r²SCAN predicts that CuInTe2 (R3m) has an a-axis length of 4.393 angstrom and a cell length c of 21.74 angstrom.

SCAN+rVV10 gives Sc4Pd2AuGa (R-3m) a mean density of states in a window of roughly ±0.4 eV centred on EF of 0.599 states/eV per atom.

GGA-PBEsol gives a neutral Ga-on-Sb antisite (site 5 of 6) in InGa4AlSb6 (Pm) (24-atom cell, from the pure elements) a defect formation enthalpy ΔHf of 1.03 eV.

HISS gives the (010) surface of MgCdZnTe3 (Imm2) (4.5 Å film) an ionization energy of 6.31 eV.

r²SCAN gives Mg5Pt6In (Immm) an a-axis length of 4.208 angstrom, a b lattice parameter of 7.130 angstrom, a cell length c of 12.63 angstrom, a ρ of 12.33 g/cm³, a mean nearest-neighbour distance of 2.730 angstrom and a closest atom–atom distance of 2.719 angstrom.

rVV10 gives Nb-site La (site 1 of 3) in NbSe2 (P-6m2) (substituted fraction x = 1/12) a mean density of states in a window of roughly ±0.4 eV centred on EF of 0.744 states/eV per atom.

r²SCAN+D3(BJ) predicts that a sheet of Al2Si2P3Br3 (P31m) (4 ML) has a mean nearest-neighbour distance of 2.232 angstrom, a geometric thickness (center to center of the outermost atoms) of 25.88 angstrom and a mean interlayer distance of 7.328 angstrom.

r²SCAN+D3(BJ) predicts that a neutral Cu interstitial in AuCuSn2 (P1) (pure-element reservoirs, 24-atom supercell) (remark: doubtful: it includes the strain energy of another functional's geometry) has a defect formation enthalpy ΔHf of 0.19 eV.

BEEF-vdW gives a (100)-oriented KNa2VSe4 surface (I-42m) (3.7 Å slab) an electron affinity of 4.25 eV.

TM predicts that a neutral Al monovacancy (next to 10 Al and 2 Cu) in CuAl7 (P1) (32-site supercell, μ_Al at the Al-rich limit) (remark: doubtful: it includes the strain energy of another functional's geometry) has a defect formation enthalpy ΔHf of 1.09 eV.

HISS predicts that ZrMoGe (Pnma) has a mean density of states in a window of roughly ±0.4 eV centred on EF of 0.317 states/eV per atom.

DFT-LDA gives a (11-20)-oriented Y2SnC surface (P63/mmc) (9.0 Å slab) (remark: doubtful: it includes the strain energy of another functional's geometry) a surface formation energy of 1.39 J m-2.

r²SCAN predicts that Pt3Pd (P63/mmc) has a cell volume per atom of 15.3 A^3/atom.

MS0 predicts that Ta2WCo12 (I4/m) (remark: doubtful: it includes the strain energy of another functional's geometry) has a formation energy per atom of -0.13 eV per atom.

r²SCAN gives a (010)-oriented Mg2TaN3 surface (C2/m) (4.6 Å slab) a surface formation energy of 3.76 J m-2.

r²SCAN gives a neutral Ga antisite on the Ru site (6-fold site) in Y3Ru3Ga8 (C2/m) (periodic cell with 28 atoms) a mean density of states in a window of roughly ±0.4 eV centred on EF of 0.464 states/eV per atom.

r²SCAN gives a (010)-oriented SrPtCuAl5 surface (Imm2) (14.6 Å slab) a mean nearest-neighbour distance of 2.542 angstrom, a slab thickness d between the centres of the outermost atoms of 13.45 angstrom and a closest atom–atom distance of 2.327 angstrom.

r²SCAN gives a (100)-oriented ordered In0.6Al0.4As0.8Sb0.2 surface (Imm2) (8.5 Å slab) an electron affinity of 3.89 eV.

r²SCAN gives a neutral C vacancy in Ti6C2NO3 (C2/m) (36-atom cell, from the pure elements) a defect formation enthalpy ΔHf of 2.77 eV.

HSE predicts that vanadium-site Nb in VMo4 (R-3m) (substituted fraction x = 1/7) has a substitution energy E_sub of 0.20 eV.

r²SCAN gives Zr3NbAl12 (P4mm) an a-axis length of 3.971 angstrom and a cell length c of 17.09 angstrom.

r²SCAN predicts that AgAl3P2Te2 (P-4m2) has a hole conductivity effective mass (directional harmonic mean) of 0.644 m0.

mBEEF gives a neutral O interstitial in SnB2TiO6 (R-3) (pure-element reservoirs, 40-atom supercell) (remark: doubtful: it includes the strain energy of another functional's geometry) a defect formation enthalpy ΔHf of -0.67 eV.

DFT-LDA gives a neutral In vacancy (9-fold site) in In5Ga2Sn4 (C2/m) (33-atom cell) a mean density of states in a window of roughly ±0.4 eV centred on EF of 0.476 states/eV per atom.

r²SCAN+rVV10 gives a neutral Cl vacancy (site 2 of 2) in KLaIn2Cl6 (R3) (30-atom cell) a M_tot per cell of 1 μ_B and a maximum atom-resolved spin moment of 0.142 μ_B.

HSE predicts that MoRu2 (P63/mmc) (remark: doubtful: it includes the strain energy of another functional's geometry) has a formation energy per atom of 0.08 eV per atom.

r²SCAN gives Pb-site Bi in Pb2CdS2Se (I4/mmm) (substituted fraction x = 1/10) a substitution energy E_sub of 1.18 eV.

HSE predicts that a (110)-oriented Hf2CrIn surface (P4/mmm) (4.6 Å slab) has a calculated electronic band gap of 0.00 eV.

LAK predicts that a sheet of O3-NiO2 (1L nanosheet) has an ionization energy of 9.04 eV.

HSE06+D3(BJ) gives a sheet of 4Hb-TaS2 (P63/mmc) (2 layers) (remark: doubtful) a workfunction of 6.15 eV. In the lab, TaS2 (P-3m1) shows a work function of 5.2 eV.

MACE-MPA-0 (machine-learned potential) gives YCoRuGe2 (I-4m2) an isotropic shear modulus μ (Hill approximation) of 54.50 GPa, a Young's modulus (Voigt–Reuss–Hill average) of 142.3 GPa, a single-crystal elastic constant C11 of 181.3 GPa, a single-crystal elastic constant C12 of 85.44 GPa, a single-crystal elastic constant C13 of 97.27 GPa and a single-crystal elastic constant C33 of 177.0 GPa.

optB88-vdW predicts that H substituting for O in YAuOSe (Cmme) (1 in 8) (remark: doubtful: it includes the strain energy of another functional's geometry) has a substitution energy E_sub of 4.99 eV.